DFT results

compound; space group; system; lab value; method; remark; result
SrNi₂As₂; I4/mmm, tetragonal; -; -; GGA-PBEsol; -; N(E) within ~0.2 eV of EF 0.534 states/eV per atom
KMgCl3; Pm-3m; -; -; vdW-DF-cx; without LO-TO splitting; highest-frequency Γ mode without LO–TO splitting 309 cm⁻¹
tetragonal BaO2; I4/mmm; at 5 GPa; -; PBE+D3(BJ); -; me* 0.53 m0
AlB2-type HfB₂; P6/mmm, hexagonal; at 5 gigapascals; HfB2 (P6/mmm) at ambient pressure: volume 9.90 Å³/atom (diffraction); GGA-PBE; -; cell volume per atom 9.8 Å^3/atom
AlB2-type ScB₂; -; at 6 gigapascals; -; GGA-PBEsol; -; volume strain εV -2.815 %
ZrPtGe; F4̄3m, cubic; -; -; SCAN; -; me* 1.09 m0
YScAl₂N₄; P4mm, tetragonal; -; -; GW (G0W0@PBE); -; calculated energy band gap 1.02 eV
WSi2Ru; Fm-3m; -; -; PET-OMAD-S (machine-learned potential); -; lowest zone-centre optic mode frequency (negative when imaginary) 146.0 cm⁻¹
cubic Rb₂S; -; ε_biax = -1.6% in the (001) plane; -; GW (G0W0@PBE); -; calculated energy band gap 3.65 eV
ω-Ti; -; -; -; GFN1-xTB (tight binding); -; total energy relative to the hexagonal close-packed (A3) phase 153.9 meV atom⁻¹
RbTlO₂; R3̄m, rhombohedral; -; a = 3.458, c = 19.14 Å (CsCl2I type); GGA-PBEsol; -; "ρ 8.023 g/cc; mean NN distance 2.456 Å; lattice parameter a 3.484 Å; length of lattice vector c 19.01 Å; mean distance between the rubidium site and the 6 closest atoms 2.828 Å"
tetragonal SrC₂; -; +2% [110] uniaxial strain; "unstrained SrC2 (I4/mmm): density 3.26 g/cm³ (X-ray density); unstrained SrC2 (tetragonal, CaC2 type, I4/mmm): a = 4.121, c = 6.755 Å"; r²SCAN; -; "lattice parameter a 4.139 Å; length of lattice vector c 6.803 Å; ρ 3.183 g/cc; mean NN distance 1.762 Å; minimum distance from Sr to its nearest neighbors 2.774 Å; longest center-to-vertex distance in the Sr coordination polyhedron 3.026 Å"